Calculated properties

SG4 run on ZnZrF6 (P-31c) finished: volume per atom = 14 Å^3/atom
rVV10 run on trigonal VPt3Se4Te4 (No. 156), ferromagnetic finished: volume per atom = 24 Å^3/atom
DFT-PBEsol run on rhombohedral strontium palladium oxide SrPd4O8 (No. 166) finished: volume per atom = 15 Å^3/atom
DFT-r2SCAN run on rock salt gallium mononitride (No. 225), (110)-plane biaxial strain: +1.5% finished: volume per atom = 10 Å^3/atom; vs experiment: unstrained GaN (P63mc): volume 11.52 Å³/atom (diffraction)
DFT-PBEsol run on hexagonal barium silicide (No. 191) finished: volume per atom = 24 Å^3/atom; vs experiment: volume 26.87 Å³/atom (diffraction)
DFT-r2SCAN run on monoclinic intermetallic Mg4Zr4CuPd7 (No. 8) finished: volume per atom = 18 Å^3/atom
DFT-PBEsol run on orthorhombic KAg3ZrSe2S2 (No. 35) finished: volume per atom = 27 Å^3/atom
DFT (LDA) run on CdAsI (P21/m), +1.5% biaxial strain in the (001) plane finished: volume per atom = 31 Å^3/atom
DFT-PBEsol run on tetragonal manganese disulphide (No. 136) finished: volume per atom = 16 Å^3/atom; vs experiment: MnS2 (Pa-3): volume 18.76 Å³/atom (diffraction)
optB88-vdW run on LaPtPb2Si (I4mm), -2.4% uniaxial strain along [110] finished: volume per atom = 26 Å^3/atom
DFT-r2SCAN run on monoclinic In3Al5PAs7 (No. 6) finished: volume per atom = 24 Å^3/atom
r2SCAN+D3(BJ) run on monoclinic C10H4Br4N2 (No. 9), P = 2 GPa finished: volume per atom = 13 Å^3/atom; vs experiment: C10H4Br4N2 (Cc) at ambient pressure: volume 15.21 Å³/atom (110 K, diffraction)
DFT-r2SCAN run on La4WAs2Te (P2/m) finished: volume per atom = 31 Å^3/atom
SevenNet-0 (machine-learned potential) run on trigonal tungsten ruthenium nickel silicide W2RuNi2Si4 (No. 156) (remark: doubtful: it relaxed to a cell whose proportions differ from the given one's by over 8%) finished: volume per atom = 15 Å^3/atom
r2SCAN+rVV10 run on tetragonal scandium iron oxide ScFeO3 (No. 99) finished: volume per atom = 12 Å^3/atom
HSE12 run on La2RhNiB2N2 (P-4m2) finished: volume per atom = 13 Å^3/atom
DFT-r2SCAN run on orthorhombic Y4Sb3S (No. 25), (100)-plane biaxial strain: +1% finished: volume per atom = 29 Å^3/atom
HSE06+D3 run on monoclinic KSbI4 (No. 12), (100)-plane biaxial strain: +1.5% finished: volume per atom = 45 Å^3/atom
r2SCAN+rVV10 run on trigonal Ge2Te3 (No. 162) finished: volume per atom = 30 Å^3/atom
DFT-r2SCAN run on orthorhombic BaPbNCl (No. 25), P = 3 GPa finished: volume per atom = 25 Å^3/atom
DFT-r2SCAN run on orthorhombic trizinc dinitride (No. 69), under uniaxial strain of -3.6% in the [001] direction finished: volume per atom = 11 Å^3/atom
MACE-MPA-0 (machine-learned potential) run on tetragonal Ni2W2Si3Ge (No. 99) finished: volume per atom = 13 Å^3/atom
SevenNet-l3i5 (machine-learned potential) run on tetragonal intermetallic YAu2SnAl (No. 129) finished: volume per atom = 22 Å^3/atom
r2SCAN+rVV10 run on tetragonal intermetallic Cr5Cu (No. 123) finished: volume per atom = 11 Å^3/atom
DFT-HSE06 run on orthorhombic intermetallic Ti2Cu3Al (No. 65) (remark: doubtful) finished: volume per atom = 14 Å^3/atom
DFT (LDA) run on trigonal titanium manganese telluride TiMnTe4 (No. 164), (0001)-plane biaxial strain: +3% finished: volume per atom = 24 Å^3/atom
DFT-PBEsol run on monoclinic BeZnSiGeAs4 (No. 5), I-4 ordering finished: volume per atom = 21 Å^3/atom
DFT-PBEsol run on orthorhombic intermetallic NbRhCu2Ni2 (No. 44) finished: volume per atom = 12 Å^3/atom
DFT-PBEsol run on tetragonal intermetallic Y5LiIn4 (No. 123) finished: volume per atom = 25 Å^3/atom
BEEF-vdW run on SiBi4Se7 (P-3m1) finished: volume per atom = 30 Å^3/atom
MACE-MPA-0 (machine-learned potential) run on L11 PtCu, under uniaxial strain of -1% in the [11-20] direction finished: volume per atom = 14 Å^3/atom
DFT-HSE06 run on cubic intermetallic MoPt3 (No. 221), (001)-plane biaxial strain: -0.75% (remark: doubtful) finished: volume per atom = 15 Å^3/atom